Calculated properties

Calculations on rhombohedral As1 Bi1 Mg2 O6 (space group R3, rhombohedral) (at the lattice parameters of Mg2ScBiO6) with PBEsol yield a harmonic average of the effective mass of holes over crystal directions of 2.624 m0, a modulus of rigidity (Hill average) of 65.04 GPa, a VRH Young's modulus of 167.9 GPa, a C11 of 244.0 GPa and a C12 of 98.15 GPa. Calculations on tetragonal ordered In0.2Al0.8As0.8Sb0.2 (space group I-4m2, tetragonal) with HSE06 yield a calculated VBM–CBM gap of 1.64 eV. Calculations on LaScH2I4 (space group C2/m) with r2SCAN+D3(BJ) yield a calculated minimum direct band gap of 2.754 eV. With r2SCAN, we obtain for orthorhombic Cr5 Ta3 (space group Cmmm, orthorhombic) (+1.5% uniaxial deformation along [010]) a density of states within about 0.2 eV of the Fermi energy of 0.696 states/eV per atom, a total energy per atom referenced to zero strain of 1.615 meV per atom and a uniaxial stress σ (positive in tension) of 2.521 GPa. With PBEsol, we obtain for Ti8Si2C3N (space group Cm) (+3% shear strain between [001] and [010]) a density of states within about 0.4 eV of the Fermi energy of 0.468 states/eV per atom, a total energy per atom referenced to zero strain of 5.215 meV per atom and a τ of 4.553 GPa. As measured, CO2 (Pa-3) at ambient pressure has a volume of 14.82 Å³/atom (150 K, diffraction). With rVV10, we obtain for tetragonal carbon dioxide (CO2) (space group P4_2/mnm, tetragonal) (under 0.5 GPa) a V/N of 13.4 Å3/atom. With PET-OMat-S+D3(BJ) (machine-learned potential), we obtain for monoclinic C12H8AuN5O3 (space group C2, monoclinic) a V/N of 11.2 Å3/atom. Calculations on orthorhombic ordered Ba0.25Sr0.5Ca0.25S (space group Cmmm, orthorhombic) (-1% equibiaxial strain in (001)) with PET-OMat-S (machine-learned potential) yield a V/N of 27.7 Å3/atom. Calculations on Zr2TaVGe2 (space group Immm) with r2SCAN yield a V/N of 17.7 Å3/atom. With TPSS, we obtain for Ti3S4Te2 (space group P-3m1) a density of states within about 0.2 eV of the Fermi energy of 0.387 states/eV per atom. With vdW-DF, we obtain for hexagonal Cd1 F1 Ge1 K1 O3 (space group P-6m2, hexagonal) (at the lattice parameters of KSrGeO3F) (remark: doubtful) a harmonic average of the effective mass of holes over crystal directions of 3.275 m0. With MACE-MPA-0 (machine-learned potential), we obtain for tetragonal Cu1 Ir3 (space group I4/mmm, tetragonal) a C44 of 156.8 GPa, a VRH Poisson's ratio of 0.325, a longitudinal wave speed cL in a polycrystal of 5.011 km/s, a transverse acoustic velocity vT in polycrystalline form of 2.554 km/s and a θD from elastic constants of 354.9 K. With r2SCAN+D3(BJ), we obtain for triclinic C10H12As2 (space group P-1, triclinic) a calculated density of 1.836 g/cm3, a mean distance to the closest neighbouring atom of 1.195 angstrom, a lattice parameter a of 7.375 angstrom, a c lattice constant of 9.897 angstrom and a mean radius of the first coordination shell around the arsenic site of 1.740 angstrom. Calculations on tetragonal B1 Ca1 N1 Pd1 (space group P4/nmm, tetragonal) (+3% equibiaxial strain in (110)) with PBEsol (remark: doubtful) yield a total energy per atom referenced to zero strain of 20.95 meV per atom. With PET-OMat-S (machine-learned potential), we obtain for monoclinic Co2 Ni2 Pd1 Pt5 (space group P2/m, monoclinic) (+2% uniaxial deformation along [100]) a total energy per atom referenced to zero strain of 3.713 meV per atom and a uniaxial stress σ (positive in tension) of 4.220 GPa. Calculations on C7H13Cl2N (space group P212121) (at 0.5 GPa) with HISS yield a calculated minimum direct band gap of 7.288 eV. Calculations on hexagonal O1 Sc2 Ti1 (space group P6_3/mmc, hexagonal) with BEEF-vdW yield a density of states within about 0.2 eV of the Fermi energy of 0.915 states/eV per atom. Calculations on monoclinic Au1 Ni1 O2 (space group C2/c, monoclinic) with r2SCAN yield a calculated VBM–CBM gap of 0.00 eV. With r2SCAN+D3(BJ), we obtain for monoclinic Pt1 Se3 Te1 V1 (space group Cm, monoclinic) a density of states within about 0.2 eV of the Fermi energy of 0.182 states/eV per atom, a spin polarisation in the vicinity of the Fermi level of 15.07 % and a max. atomic spin moment ms of 1.361 μ_B. Calculations on trigonal As1 B1 Mg1 O5 (space group P3_121, trigonal) with r2SCAN yield a conduction-band effective mass of 0.45 m0. Calculations on rhombohedral ordered SnS0.4Se0.2Te0.4 (space group R-3m, rhombohedral) (under 4 GPa) with rSCAN yield a calculated VBM–CBM gap of 0.00 eV. Calculations on trigonal ordered Cd0.25Mg0.5Zn0.25S (space group P3m1, trigonal) (ordered P3m1 structure with 10% unlike-atom pairs) with HSE06 yield a formation energy from the elements of -1.18 eV/atom. With PBEsol, we obtain for rhombohedral F6 Mo1 V1 (space group R-3, rhombohedral) a magnetic moment of 0.62 μB/atom. With PBEsol, we obtain for rhombohedral Cd4 Pb1 Te5 (space group R-3m, rhombohedral) (under 1.5 GPa) a V/N of 27.4 Å3/atom.